First-principles data

With PET-OMAD-S (machine-learned potential), we obtain for monoclinic Mg1 Pb2 Se4 Sn1 in P2/m an E_form of -0.66 eV/atom.
With rVV10, we obtain for tetragonal Br1 La1 Se1 in P4/nmm an E_form of -2.10 eV/atom.
With r2SCAN-L, we obtain for cubic N1 Pt6 Zn2 in Fm3̄m an E_form of 0.02 eV/atom.
Calculations on tetragonal Sr3 Zn1 in P4/mmm with r²SCAN yield an E_form of -0.08 eV/atom.
Calculations on tetragonal K2 Na1 Nb1 Se4 in I4̄2m with MS1 yield an E_form of -1.13 eV/atom.
With r2SCAN+SOC, we obtain for hexagonal Mo1 Rh6 W1 in P6̄m2 an E_form of -0.27 eV/atom.
Calculations on tetragonal Cu1 Pd2 Sn1 in I4/mmm with MACE-MPA-0 (machine-learned potential) yield an E_form of -0.41 eV/atom.
Calculations on monoclinic Cd3 Hg1 S1 Se2 Te1 in Cm with r²SCAN yield an E_form of -0.59 eV/atom.
With LDA, we obtain for trigonal S2 Sn1 Te2 Zr1 in P3m1 an E_form of -0.75 eV/atom.
With HSE06, we obtain for Hf2ZrAg in P4/mmm an E_form of -0.01 eV/atom.
Calculations on orthorhombic C2 Ru1 in Immm with r2SCAN+rVV10 yield an E_form of 0.84 eV/atom.
With HSE06, we obtain for orthorhombic C2 Ge1 Si5 in Pmm2 an E_form of 0.25 eV/atom.
With optB88-vdW, we obtain for orthorhombic Cu1 Pt1 Sn8 in C222 (remark: doubtful: it includes the strain energy of another functional's geometry) an E_form of -0.11 eV/atom.
With HSE06, we obtain for tetragonal Au3 Bi1 Se4 in I4̄2m an E_form of 0.03 eV/atom.
With SevenNet-0 (machine-learned potential), we obtain for Pb3ZnS2Se2 in R3m an E_form of -0.49 eV/atom.
With vdW-DF3-opt1, we obtain for cubic dicalcium silicide in Fm3̄m an E_form of -0.50 eV/atom. Experiment gives Ca2Si (Pnma) a formation enthalpy of -168 kJ/mol (powder, 298 K, Knudsen effusion mass spectrometry and microbalance).
Calculations on orthorhombic B1 C1 V2 in Amm2 with WC yield an E_form of -0.59 eV/atom.
Calculations on hexagonal Al1 Au1 Nb1 in P6₃/mmc with GGA-PBEsol yield an E_form of -0.32 eV/atom.
With GGA-PBEsol, we obtain for rhombohedral cadmium metasilicate in R3̄ an E_form of -2.09 eV/atom. In the lab, CdSiO3 (phase not stated) shows a formation enthalpy of -1189 kJ/mol, or -2.465 eV/atom (298 K).
With optB86b-vdW, we obtain for tetragonal lithium orthotantalate in I4̄2m an E_form of -2.62 eV/atom.
Calculations on TlInBi2O8 in C2/m with BEEF-vdW yield an E_form of -0.80 eV/atom.
With r²SCAN, we obtain for tetragonal Mo1 Nb2 Ru1 in P4/mmm an E_form of -0.29 eV/atom.
With HSE06, we obtain for orthorhombic Ag3 Mo1 Ru3 W1 in Amm2 an E_form of 0.48 eV/atom.
With BLYP, we obtain for hexagonal In1 Ni2 Sb1 in P6̄m2 an E_form of -0.15 eV/atom.